MACE-MPA-0 (machine-learned potential) gives HfRhCuSi2 [I-4m2] a shear modulus (VRH average) of 65.71 GPa, a Hill Young's modulus E_H of 174.6 GPa, a second-order elastic constant C11 of 218.8 GPa, a second-order elastic constant C12 of 129.8 GPa, a second-order elastic constant C13 of 140.1 GPa and a second-order elastic constant C33 of 287.8 GPa.

rVV10 predicts that CaTi2Pt2 [I4/mmm] has a formation energy per atom of -0.8 eV/atom.

PBEsol+DMFT predicts that CsNaMoCl6 [P312] (+1.2% (0001) biaxial strain) has a largest long-lived d-shell local moment in the paramagnetic state of 1.876 Bohr magnetons and a maximum instantaneous local moment of a d shell of 2.263 Bohr magnetons.

rev-vdW-DF2 predicts that In5N2P2As [R3m] (+2.4% (0001) biaxial strain) has a DOS within ~0.2 eV of E_F of 0.087 states/eV per atom.

PBEsol gives Ba3SrIn4N4 [I4mm] a formation energy per atom of -0.4 eV/atom.

BEEF-vdW predicts that Sc2ZrPd2Pt [Immm] has an average volume per atom of 19 Å³ per atom.

r2SCAN gives Zr5Li [P4/mmm] a ρ of 5.708 g/cm^3, an average distance from each atom to its closest neighbor of 3.128 angstrom, a lattice parameter a of 3.207 angstrom, a lattice constant c of 13.10 angstrom and an average distance from the Li site to its 12 nearest neighbors of 3.136 angstrom.

HSE06+D3(BJ) predicts that PtNO2F6 [Cmmm] (external pressure of 3 GPa) (remark: doubtful) has a computed band gap of 1.4 eV.

PET-MAD-S 1.6 (machine-learned potential) gives InGaNSb [R3m] (remark: doubtful: it relaxed to a cell whose proportions differ from the given one's by over 8%) an average volume per atom of 21 Å³ per atom.

r2SCAN predicts that Ra2ZnSeO6 [Fm-3m] (on the lattice of Ra2ZnTeO6) has an average distance from each atom to its closest neighbor of 2.125 angstrom and an average distance from the Se site to its 6 nearest neighbors of 1.873 angstrom.

B3LYP predicts that lanthanum niobate [Cmc2_1] has an average volume per atom of 14 Å³ per atom. Experimentally, LaNbO4 (C2/c) has a volume of 13.85 Å³/atom (diffraction).

optB88-vdW predicts that CdZn7Se2Te6 [Pmm2] ((010) in-plane biaxial strain of +1.6%, no out-of-plane cell relaxation) has a computed band gap of 0.8 eV.